Simulation summary

When LiCuVO4 (Imma) is measured, the saturation moment per atom is 0.1643 μB (single crystal, in a saturating field, along c, 1.3 K, pulsed-field magnetisation). With DFT-PBE, we obtain for distorted inverse spinel lithium copper vanadate (remark: in its own antiferromagnetic order) a net magnetic moment of 0.00 μB/atom.